Simulation summary

crystal, space group, case, method, mean atomic volume [A^3/atom], lab value
monoclinic barium bismuthate, "C2/m, #12", +3% [001] uniaxial strain, DFT-r2SCAN, 16.8, unstrained BaBiO3 (C2/m): volume 16.51 Å³/atom (diffraction)
KAsO3, Immm, -, MACE-MPA-0 (machine-learned potential), 20.4, "KAsO3 (P21/c): volume 17.39 Å³/atom (300 K, diffraction)"
LuMgSn2, P4/nmm, -, DFT-PBEsol, 23.4, -
MnK2S2, "Ibam, #72", +1.5% [100] uniaxial strain, MACE-MPA-0+D3(BJ) (machine-learned potential), 26.9, unstrained MnK2S2 (Ibam): volume 27.06 Å³/atom (diffraction)
AgCuCdSiTe4, I-4, -0.8% biaxial strain in the (001) plane, DFT-r2SCAN, 29.5, -
Sn4S3Te, Amm2, -0.8% biaxial strain in the (100) plane, AM05, 26.0, -
Rb3SbF6, "R3, #146", +1% equibiaxial strain in (0001), DFT-HSE06, 21.7, -
Ni3Fe8Mn, "Pmmm, #47", -, DFT-PBEsol, 11.1, -
K4NiO4, C2/m, spins alternating (110) planes, DFT-r2SCAN, 17.5, -
Si7C, Pm, at 5 GPa, GFN1-xTB (tight binding), 18.1, -
Ge7Si6C3, "R3m, #160", -, DFT-r2SCAN, 17.5, -
AlB2N3, "Cm, #8", at 1.5 GPa, r2SCAN+rVV10, 9.0, -
cubic Laves phase Pt2Ca, -, -, DFT-PBEsol, 18.3, -
La2AsPO8, "I-4, #82", +1% [100] uniaxial strain, DFT-r2SCAN, 12.9, -
InAl2GaSb3As, Pm, -1% biaxial strain in the (001) plane, SevenNet-l3i5 (machine-learned potential), 29.7, -
AlGaNSb, "P3m1, #156", -, DFT-PBEsol, 18.6, -
copper aluminum disulfide, "R3m, #160", -, DFT-HSE06, 16.6, CuAlS2 (I-42d): volume 18.57 Å³/atom (diffraction)
Pt4AgZn3, I4/mmm, -, DFT-PBEsol, 14.4, -
AuKPSe3, "C2/m, #12", -, MACE-MPA-0 (machine-learned potential), 28.3, -
Zn3NaTlO4, "Cm, #8", -, DFT-r2SCAN, 13.9, -
Al2Li3La, "P6/mmm, #191", +1% [11-20] uniaxial strain, DFT-r2SCAN, 20.9, -
wolframite-type scandium tantalate, -, -2.4% [010] uniaxial strain, DFT-PBEsol, 11.5, -
Hg2MgSTe2, "Cm, #8", at 0.5 GPa, DFT-r2SCAN, 31.0, -
Al5W2Ti, "P4/mmm, #123", +0.5% [110] uniaxial strain, DFT-PBEsol, 15.1, -
B2Al5P7, R3m, -, PET-OMAD-S (machine-learned potential), 17.9, -
GaInO3, "P6_1, #169", -, PET-MAD-S 1.6 (machine-learned potential), 15.6, GaInO3 (P63/mmc): volume 11.42 Å³/atom (diffraction)
Al3CoTi4, "Cm, #8", +0.5% equibiaxial strain in (001), DFT-PBEsol, 15.2, -
TiAl2BaO6, "P2_1/c, #14", at 2.5 GPa, DFT-PBEsol, 12.3, -
FeB-type MnB, Pnma, spins 90° spiral, DFT-PBEsol, 8.0, "MnB (Pnma): volume 8.59 Å³/atom (300 K, diffraction)"
ZrHfSr2F12, "C222, #21", -, DFT-PBEsol, 13.6, -
CuCaO2, "Cmmm, #65", at 12 GPa, DFT-PBEsol, 10.6, -
ReLi4Cs2O6, "P-3m1, #164", -, DFT-PBEsol, 13.0, -